Formula & Symmetry & System & experiment & Method & Remark & Result \\
\hline
LiSr2AuO4 & P4/mmm & - & - & HSE03+SOC & - & electron effective mass 0.35 electron masses \\
ScAuO$_{2}$ & R$\bar{3}$m, no. 166 & - & - & DFT-LDA & - & electron effective mass 0.31 electron masses \\
B$_{4}$PAs$_{2}$Sb & Pmm2, no. 25 & (100) biaxial strain, ε$_{∥}$ = +1%, ε$_{⊥}$ = 0 & - & DFT (r2SCAN) & - & mean distance to the nearest neighbour 2.083 Å; shortest distance from P to its first shell of neighbours 2.033 Å; longest distance from P to its first shell of neighbours 2.035 Å \\
MgZr$_{6}$Al & P4/mmm, no. 123 & - & - & DFT (PBEsol) & without LO-TO splitting & highest zone-center phonon 266 cm⁻¹ \\
L12 TiPt$_{3}$ & Pm$\bar{3}$m, no. 221 & +2% [111] uniaxial strain & unstrained TiPt3 (L1_2, Pm-3m): a = 3.898 Å (298 K) & DFT (r2SCAN) & - & lattice constant a 3.935 Å; density 17.27 g/cm³; mean distance to the nearest neighbour 2.759 Å; shortest distance from Ti to its first shell of neighbours 2.759 Å; longest distance from Ti to its first shell of neighbours 2.805 Å; mean transverse strain -0.484 % \\
SrBr$_{2}$ & P4$_{2}$/mnm, no. 136 & - & - & GLLB-SC & - & theoretical band gap 8.13 eV \\
TiIn$_{4}$N$_{5}$ & I$\bar{4}$m2, no. 119 & - & - & DFT (PBEsol) & - & formation energy -0.24 eV per atom \\
Na$_{3}$TeO$_{3}$F$_{3}$ & R3, no. 146 & at a pressure of 12 GPa & - & hybrid DFT (HSE06) & - & theoretical band gap 5.25 eV \\
LaPt4Ag & F-43m & - & - & DFT (PBEsol) & - & volume 18.1 Å³ per atom \\
WSe$_{3}$ & Im$\bar{3}$, no. 204 & -2% equibiaxial strain in (001) & - & GFN1-xTB (tight binding) & without LO-TO splitting & highest zone-center phonon 310 cm⁻¹ \\
TiFe4Au & F-43m & - & - & r²SCAN+rVV10 & doubtful & volume 13.3 Å³ per atom \\
C49 TiSi$_{2}$ & Cmcm, no. 63 & -2% equibiaxial strain in (100) & unstrained TiSi2 (Fddd): volume = 14.14 Å³/atom (diffraction) & DFT (r2SCAN) & - & volume 13.8 Å³ per atom \\
γ-Ge$_{3}$N$_{4}$ & Fd$\bar{3}$m, no. 227 & -1.5% [111] uniaxial strain & unstrained Ge3N4 (Fd-3m): highest zone-centre phonon = 854 cm⁻¹ (polycrystal, Raman) & DFT (r2SCAN) & without LO-TO splitting & highest zone-center phonon 869 cm⁻¹ \\
Ta2Nb2AsSb3 & Pmm2 & - & - & DFT (r2SCAN) & without LO-TO splitting & highest zone-center phonon 241 cm⁻¹ \\
ZnGa$_{2}$SiP$_{4}$ & I$\bar{4}$2m, no. 121 & - & - & WC & without LO-TO splitting & highest zone-center phonon 473 cm⁻¹ \\
VWP2 & Pmc21 & - & - & r²SCAN+SOC & - & density of states within about 0.2 eV of the Fermi level 0.571 states/eV per atom \\
Hf$_{2}$NbIn & P4/mmm, no. 123 & - & - & HSE12 & - & density of states within about 0.2 eV of the Fermi level 0.560 states/eV per atom \\
Na2ScInI6 & R3 & - & - & DFT (r2SCAN) & without LO-TO splitting & highest zone-center phonon 197 cm⁻¹ \\
Mg$_{2}$YZn$_{3}$ & P4/mmm, no. 123 & - & - & HSE12s & - & volume 19.9 Å³ per atom \\
Na$_{3}$BiS$_{4}$ & I$\bar{4}$3m, no. 217 & - & - & MACE-MPA-0 (machine-learned potential) & - & formation energy -0.61 eV per atom \\
SeTe2 & P1 & +1% biaxial strain in the (001) plane & - & rVV10 & - & lowest optical phonon at the zone centre (negative if imaginary) 45.71 cm⁻¹ \\
ReNi$_{8}$ & I4/mmm, no. 139 & - & - & DFT (PBEsol) & - & elastic constant C33 345.8 GPa; elastic constant C44 152.9 GPa; Poisson's ratio (Hill average) 0.310; longitudinal speed of sound in a polycrystal 5.957 km/s; transverse speed of sound in a polycrystal 3.124 km/s; elastic Debye temperature 471.0 K \\
Li2MoBr6 & R-3 & - & - & DFT (r2SCAN) & - & magnetic moment 0.22 μB per atom \\
Ra2LaSbO6 & R-3 & - & - & DFT (r2SCAN) & - & volume 16.7 Å³ per atom \\
K$_{3}$RbCu$_{2}$Sb$_{2}$ & Pm, no. 6 & - & - & HISS & - & theoretical band gap 1.88 eV \\
KBaP & F-43m & - & - & AFQMC & - & bulk modulus 26 GPa \\
NiSiP$_{2}$ & P$\bar{4}$m2, no. 115 & - & - & DFT-LDA & - & theoretical band gap 0.00 eV \\
scheelite CaWO$_{4}$ & - & - & volume = 13.03 Å³/atom (diffraction) & DFT-LDA & - & volume 12.2 Å³ per atom \\
Hf$_{3}$S$_{2}$ & I4/mmm, no. 139 & - & - & rVV10 & - & lowest optical phonon at the zone centre (negative if imaginary) 84.14 cm⁻¹ \\
Ti2NbSi3 & P-6m2 & - & - & MACE-MPA-0 (machine-learned potential) & - & shear modulus (Hill average) 29.20 GPa; Young's modulus (Hill average) 81.12 GPa; elastic constant C11 122.1 GPa; elastic constant C12 113.1 GPa; elastic constant C13 106.2 GPa; elastic constant C33 241.8 GPa \\
Cd2SnO4 & C2/m & - & Cd2SnO4 (Pbam): volume = 12.51 Å³/atom (diffraction) & DFT (PBEsol) & - & volume 13.4 Å³ per atom \\
NiAl & P6$_{3}$/mmc, no. 194 & - & NiAl (Pm-3m): volume = 11.96 Å³/atom (diffraction) & DFT (PBEsol) & - & volume 13.7 Å³ per atom \\